Simulation summary

HfPd<sub>2</sub>Cu (space group I4/mmm) by vdW-DF3-opt2 -> average volume per atom 15.2 Å³/atom
Mg2CdZnSe4 (space group R3m) by HSE06 -> average volume per atom 26.1 Å³/atom
ZnSe (space group Fm-3m), +3% biaxial strain in the (001) plane by TPSS -> average volume per atom 19.4 Å³/atom [lab value: unstrained ZnSe (F-43m): volume 22.55 Å³/atom (diffraction)]
AgMnSe<sub>2</sub> (space group I-42d) by BEEF-vdW (remark: not the ground state) -> average volume per atom 25.8 Å³/atom
CuCd<sub>2</sub>AlS<sub>4</sub> (space group I-4) by rev-vdW-DF2 -> average volume per atom 22.1 Å³/atom
Ga<sub>2</sub>AlAsSb<sub>2</sub> (space group P3m1), +1.5% axial strain in the [0001] direction by BEEF-vdW -> average volume per atom 28.8 Å³/atom
NiAuIn (space group Imma) by OFR2 -> average volume per atom 18.0 Å³/atom
CoSnO<sub>3</sub> (space group R-3) by SevenNet-l3i5 (machine-learned potential) -> average volume per atom 11.8 Å³/atom
VS<sub>2</sub> (space group P6<sub>3</sub>mc) by rVV10 -> average volume per atom 17.8 Å³/atom
InGa<sub>3</sub>Al<sub>2</sub>As<sub>6</sub> (space group Pmm2) by GFN1-xTB (tight binding) -> average volume per atom 23.4 Å³/atom
Li<sub>3</sub>SbSe<sub>3</sub>S (space group Cm) by r²SCAN -> average volume per atom 24.4 Å³/atom
BaAgGa<sub>3</sub> (space group I4mm) by r2SCAN+D3(BJ) -> average volume per atom 22.6 Å³/atom
cubic antiperovskite La<sub>3</sub>AlN by r2SCAN-L -> average volume per atom 26.4 Å³/atom
SnCd<sub>4</sub>Se<sub>5</sub> (space group I-4), biaxial ε<sub>∥</sub> = +3%, (001) plane by SG4 -> average volume per atom 30.2 Å³/atom
CdSnZn<sub>2</sub>Te<sub>4</sub> (space group C2/m), biaxial ε<sub>∥</sub> = +1%, (010) plane by HSE06 -> average volume per atom 26.8 Å³/atom
CdS (space group R3m), biaxial ε<sub>∥</sub> = +2.25%, (0001) plane by LDA -> average volume per atom 24.5 Å³/atom [lab value: unstrained CdS (F-43m): volume 24.81 Å³/atom (diffraction)]
NbCu (space group P2/m) by PET-OMat-S (machine-learned potential) -> average volume per atom 15.1 Å³/atom
Na<sub>2</sub>Mg<sub>2</sub>AsSb (space group P4mm) by r²SCAN -> average volume per atom 25.1 Å³/atom
ZrNi<sub>6</sub>Si<sub>4</sub> (space group P-6m2) by PBEsol -> average volume per atom 11.9 Å³/atom
CoN (space group F-43m) by PBEsol -> average volume per atom 9.2 Å³/atom
SrWO<sub>4</sub> (space group P2/c) by r²SCAN -> average volume per atom 14.0 Å³/atom
Rb2GaAlO4 (space group I-4) by TM -> average volume per atom 15.8 Å³/atom
Ir<sub>4</sub>Pt<sub>2</sub>NiRhAl<sub>4</sub> (space group I4mm) by r²SCAN -> average volume per atom 13.6 Å³/atom
GaTaO<sub>4</sub> (space group Cmmm) by LDA -> average volume per atom 10.7 Å³/atom